Simulation summary

DFT-PBEsol run on monoclinic Bi1 Cs1 H1 (C2/m) finished: lowest optical phonon at the zone centre (negative if imaginary) = 15.88 cm⁻¹
DFT-PBEsol run on orthorhombic Mn1 Pt2 Zr1 (Pmmm) (remark: not the ground state) finished: density of states within about 0.4 eV of the Fermi level = 0.852 states/eV per atom, largest spin moment on one atom = 2.690 μB
GFN1-xTB (tight binding) run on monoclinic S3 Se5 W4 (Pm) (remark: doubtful: it relaxed to a cell whose proportions differ from the given one's by over 8%) finished: hole mass (harmonic mean over directions) = 0.724 m_e
DFT-PBEsol run on monoclinic Bi1 S3 Sc1 Se2 Sn2 (Cm) finished: volume = 26 Å³ per atom
DFT (LDA) run on UAsTe (P4/nmm) finished: net magnetic moment = 0.7 μB per atom [measured: UAsTe (I4/mmm): saturation moment per atom = 0.43 μB (magnetization)]
DFT-r2SCAN run on monoclinic Br2 Cl1 Cs4 H1 (P2/m) (remark: without LO-TO splitting) finished: highest zone-center phonon frequency = 436 cm⁻¹
DFT (LDA) run on tetragonal Sb2 Se1 Sr4 (I4/mmm) finished: theoretical band gap = 0.6 eV
SevenNet-l3i5 (machine-learned potential) run on cubic Ag1 S8 Sc5 (F-43m), -0.5% biaxial strain in the (111) plane finished: energy relative to the unstrained cell = 0.361 meV/atom, mean in-plane stress, positive in tension = -0.524 GPa
DFT-HSE06 run on triclinic Hg1 Mg3 S6 Zn2 (P1), P1 order with 47% unlike pairs (remark: doubtful: it includes the strain energy of another functional's geometry) finished: energy relative to the Cm order with 33% unlike pairs = -0.791 meV/atom
DFT-PBEsol run on tetragonal N5 Nb1 Ti4 (I4/mmm) finished: elastic constant C33 = 665.8 GPa, elastic constant C44 = 151.6 GPa, Poisson's ratio (Hill average) = 0.244, longitudinal speed of sound in a polycrystal = 9.547 km/s, transverse speed of sound in a polycrystal = 5.557 km/s, elastic Debye temperature = 864.6 K
DFT-HSE06 run on trigonal Fr2 H6 Hf1 (P-3m1) finished: theoretical band gap = 3.3 eV
DFT-PBEsol run on V3Ni2 (C2/c) finished: formation energy = -0.1 eV per atom
r²SCAN+D3(BJ) run on triclinic C7H6FN3O4S2 (P1) finished: shear modulus (Hill average) = 7.37 GPa, Young's modulus (Hill average) = 18.99 GPa, Poisson's ratio (Hill average) = 0.288
DFT-PBEsol run on trigonal Au1 Co3 Sn2 (P-3m1), spins alternating (11-20) planes finished: volume = 14 Å³ per atom
DFT-PBEsol run on VSe (P63/mmc), -1.2% biaxial strain in the (10-10) plane (remark: not the ground state) finished: net magnetic moment = 1.0 μB per atom
HSE06+D3 run on β-tellurium(IV) oxide finished: longest distance from Te to its first shell of neighbours = 2.123 Å